DFT results

compound & symmetry & case & theory & remark & result & experimental value \\
\hline
LaRuGe3 & I4mm, no. 107 & - & DFT-r2SCAN & - & ρ_0λ along c 12.58 10⁻¹⁶ Ω m² & - \\
La2Pb2S3OCl2 & Pm & - & SevenNet-0+D3(BJ) (machine-learned potential) & - & formation enthalpy -1.83 eV/atom & - \\
FeRhCoSi & F-43m, no. 216 & -1% [001] uniaxial strain & MACE-MPA-0 (machine-learned potential) & - & lowest q = 0 optical phonon frequency ν_opt (minus sign if imaginary) 184.7 cm⁻¹ & - \\
Y6InBiO2 & Fm-3m, no. 225 & +1% [110] uniaxial strain & DFT-r2SCAN & - & average DOS within approximately ±0.2 eV of the Fermi level 0.892 states/eV per atom; strain-induced change in total energy 0.505 meV per atom; σ (uniaxial, tension positive) 0.714 GPa & - \\
CaRu2O6 & P-31m, no. 162 & - & DFT-PBEsol & - & cell volume per atom 12.4 Å3/atom & - \\
BaAgCuSi & R3m, no. 160 & - & r2SCAN+SOC & - & average DOS within approximately ±0.2 eV of the Fermi level 0.378 states/eV per atom; ⟨v_F⟩ 6.298 10⁵ m/s & - \\
Sn4Se3Te & R-3m, no. 166 & - & DFT-r2SCAN & - & lowest q = 0 optical phonon frequency ν_opt (minus sign if imaginary) -53.66 cm⁻¹ & - \\
MgLi5 & P-62m & on the lattice of MgSn5 & WC & - & average DOS within approximately ±0.2 eV of the Fermi level 0.516 states/eV per atom & - \\
WSnO4 & Pnna, no. 52 & +1.5% (100) biaxial strain & DFT-HSE06 & doubtful: two programs disagree under PBEsol & theoretical min. direct gap 2.514 eV & unstrained WSnO4 (β, P213): band gap 2.7 eV (approximate) \\
Bi2OS2 & P4/nmm, no. 129 & +1% (001) biaxial strain & rVV10 & - & strain-induced change in total energy 2.289 meV per atom; mean in-plane stress (negative in compression) 1.590 GPa & - \\
anatase titanium(IV) oxide & - & +0.8% [001] uniaxial strain & GFN1-xTB (tight binding) & without LO-TO splitting & highest-frequency Γ mode without LO–TO splitting 538 cm⁻¹ & unstrained TiO2 (anatase, I41/amd): highest zone-centre phonon 639 cm⁻¹ (powder, Raman) \\
BaSbO2Cl & Cmcm, no. 63 & - & HSE06+BSE & - & binding energy E_b of the lowest-energy direct exciton 0.705 eV; real part of the complex refractive index at 589 nm with excitonic effects 2.136 & - \\
TaSe2 & R-3m & - & rVV10 & - & cell volume per atom 23.2 Å3/atom & TaSe2 (P63/mmc): volume 21.58 Å³/atom (diffraction) \\
PtAu3Al8 & Pm-3m, no. 221 & - & PET-MAD-S 1.6 (machine-learned potential) & - & formation enthalpy -0.60 eV/atom & - \\
Nb2AuC & P63/mmc, no. 194 & - & DFT-PBEsol & without LO-TO splitting & highest-frequency Γ mode without LO–TO splitting 662 cm⁻¹ & - \\
LaCuN & P42/mmc & - & rSCAN & - & average DOS within approximately ±0.2 eV of the Fermi level 0.640 states/eV per atom & - \\